Calculated properties

DFT-LDA gives InAl4PAs4 in R3m (+3% biaxial strain in the (0001) plane) a computed minimum direct band gap of 0.877 eV.

GGA-PBEsol gives GeSi3 in Cmcm (-2.25% biaxial strain in the (001) plane, other dimensions held) a computed minimum direct band gap of 0.202 eV.

HSE predicts that ZnSiN2 (zinc silicon nitride) in I-42d (at 4.5 GPa) has a computed minimum direct band gap of 4.779 eV.

r²SCAN gives Cs2KZrOCl5 in I4mm a computed minimum direct band gap of 4.069 eV.

HSE gives Cs2KIrO6 in Fm-3m a computed minimum direct band gap of 1.518 eV.

GW (G0W0 from PBEsol) gives delafossite copper indium oxide (-0.5% uniaxial strain along [0001]) a computed minimum direct band gap of 1.954 eV.

GGA-PBEsol gives BaZnTe2O7 in Ama2 (at 2.5 GPa) a computed minimum direct band gap of 1.840 eV.

HSEsol predicts that WOCl4 (tungsten oxytetrachloride) in I4 (+1% biaxial strain in the (001) plane, other dimensions held) has a computed minimum direct band gap of 2.979 eV.

r2SCAN0 gives GeSn2Te3 in P-3m1 a computed minimum direct band gap of 0.916 eV.

r²SCAN predicts that CdAs2 (cadmium diarsenide) in Pna2_1 has a computed minimum direct band gap of 1.242 eV.

r²SCAN predicts that Al2NP in Pmc2_1 has a computed minimum direct band gap of 1.162 eV.

HSE03 predicts that ZrPt3S8 in P-3m1 has a computed minimum direct band gap of 1.444 eV.

r²SCAN gives Zn4SSeTe2 in R3m a computed minimum direct band gap of 0.897 eV.

B3LYP gives AgCuIn2Te4 in I-42m (+2% biaxial strain in the (001) plane) a computed minimum direct band gap of 0.785 eV.

HSE gives α-tellurium dioxide (-1% biaxial strain in the (110) plane) a computed minimum direct band gap of 4.184 eV. In the lab, unstrained TeO2 (alpha-TeO2 (paratellurite), P41212) shows a smallest direct gap of 3.79 eV (powder, diffuse reflectance spectroscopy).

r2SCAN+D3(BJ) predicts that TiNBr (titanium nitride bromide) in R-3m has a computed minimum direct band gap of 1.476 eV.

SCAN predicts that CaClI in C2/m (-3% uniaxial strain along [001]) has a computed minimum direct band gap of 4.670 eV.

DD-r2SCANH gives KZrF5 in Immm (-1.5% biaxial strain in the (001) plane) a computed minimum direct band gap of 12.78 eV.

HSE gives Pb4MgS5 in R-3m a computed minimum direct band gap of 1.069 eV.

HISS predicts that KAgC2 in P4/mmm (-2.25% biaxial strain in the (110) plane, other dimensions held) has a computed minimum direct band gap of 3.881 eV, a strain energy of 13.53 meV/atom and an average in-plane stress (tensile positive) of -4.228 GPa.

DD-RSH-CAM predicts that Y5InN6 in P2/m (+1.6% biaxial strain in the (010) plane) has a computed minimum direct band gap of 1.732 eV.

r2SCAN+D3(BJ)-ATM gives RbIF6 in R-3 a computed minimum direct band gap of 4.353 eV.

HSE predicts that LaAuTe2 in Pnnm has a computed minimum direct band gap of 2.171 eV.

evGW@r2SCAN gives Zn4SSe3 in P3m1 (-1.5% biaxial strain in the (0001) plane, other dimensions held) a computed minimum direct band gap of 3.165 eV.

HSE gives Ga2O3 in Pbcn (-0.5% biaxial strain in the (010) plane) a computed minimum direct band gap of 4.529 eV, a strain energy of 0.643 meV/atom and an average in-plane stress (tensile positive) of -2.220 GPa. When unstrained Ga2O3 (β, C2/m) is measured, the smallest direct gap is 4.9 eV (ARPES).

HSE predicts that AgInS2 in P3m1 has a computed minimum direct band gap of 1.983 eV. Measurements on AgInS2 (chalcopyrite, I-42d) find a band gap of 1.9 eV (298 K, low-temperature form).

HSE gives Mg3Hg2Se5 in R3m a computed minimum direct band gap of 1.320 eV.

DFT-LDA predicts that BiPO4 in I41/a has a computed minimum direct band gap of 3.845 eV.

GW (G0W0 from r2SCAN) predicts that AlB4N5 in I-4m2 (+2% uniaxial strain along [110], other dimensions held) has a computed minimum direct band gap of 5.230 eV.

HSE predicts that ZrRu2Ge in Fm-3m has a computed minimum direct band gap of 0.717 eV.

HSE predicts that In2Al3N5 in R3m (-1% biaxial strain in the (0001) plane) has a computed minimum direct band gap of 2.063 eV.

SCAN predicts that CrVO4-type indium phosphate has a computed minimum direct band gap of 3.463 eV.